formula	space group	method	average volume per atom [A^3/atom]	measured
cubic MgMo2O4	Fd-3m	HSE06	11.6	-
hexagonal ZrTa2B6	P6/mmm	r2SCAN	9.5	-
Fe7Zn	P4/mmm	r2SCAN	12.0	-
rhombohedral CsYTe3O8	R-3	r2SCAN+rVV10	17.0	volume = 17.48 Å³/atom (298 K, diffraction)
CrB-type scandium monosilicide	-	r2SCAN	18.1	-
Ag3Cl2F	I4/mmm	r2SCAN	19.3	-
rhombohedral Ba2NiZn	R3m	r2SCAN	35.8	-
Rh4Si3As	Pm	r2SCAN+rVV10	14.1	-